First-principles data

HSEsol predicts that Ge3Si3N8 in R3 has a calculated largest spacing between adjacent energy levels near the Fermi level of 4.751 eV and a calculated energy gap between occupied and unoccupied states of 4.751 eV. PET-MAD-S 1.6+D3(BJ) (machine-learned potential) gives BiSb3Se6 in R3m a K0 of 38 GPa. PBE+D3(BJ) predicts that F substituting for O in antiperovskite Sr3PbO in Pm-3m (1 in 7) has a calculated energy gap between occupied and unoccupied states of 0.000 eV. LDA gives the zinc oxide (110) surface in F-43m (thickness t = 4.9 Å) (remark: doubtful: it includes the strain energy of another functional's geometry) a surface energy γ of 1.17 J/m². PBEsol predicts that a neutral Sb vacancy (next to 1 S and 5 Te) in a sheet of Sb4S3Te3 (20-atom cell) (remark: doubtful) has a vacuum work function of 5.75 eV. HSE06@PBE gives the (010) surface of CsGeBr2Cl in Cm (4.0 Å film) a calculated minimum direct band gap of 4.335 eV. PBE gives substitutional P on the C site (next to 1 Si and 3 Ti) in TiSiC2 in P6_3mc (1 out of 16) an energy of substitution of 1.48 eV. PBE predicts that the (111) surface of diamond-cubic Ge in Fd-3m (6.6 Å film, hydrogen-capped) has a calculated Eg of 0.58 eV. LDA gives SiP in C2/m a calculated Eg of 0.81 eV. As measured, SiP (Cmc21) has a band gap of 1.71 eV. r2SCAN predicts that a sheet of SnWS3Se (remark: doubtful) has a vacuum work function of 5.98 eV. LDA gives a sheet of 3R-molybdenum diselenide (3L) (remark: doubtful) an E_vac − E_CBM of 4.38 eV. revPBE gives the (10-10) face of Na-Hg compound NaHg2 in P6/mmm (thickness t = 9.0 Å) a vacuum work function of 2.88 eV. PBE predicts that substitutional Hg on the Ga site in aluminum gallium phosphide Al3GaP4 in P-43m (1 out of 4) has a cell length a of 5.529 Å, a ⟨dNN⟩ (dopant site, 4-fold coordination) of 2.543 Å and a change in average atomic volume of 1.239 %. r2SCAN predicts that Ge3C in P-4m2 has a near-Fermi-level density of states (DOS, window half-width ≈ 0.4 eV) of 0.095 states/eV per atom. PBE+D3 gives the (100) face of indium aluminum antimonide In2AlSb3 in I-4m2 (thickness t = 4.5 Å) a calculated Eg of 1.05 eV. rev-vdW-DF2 predicts that a (100) film of tin monophosphide (thickness ≈ 12 Å) has a vacuum work function of 4.77 eV.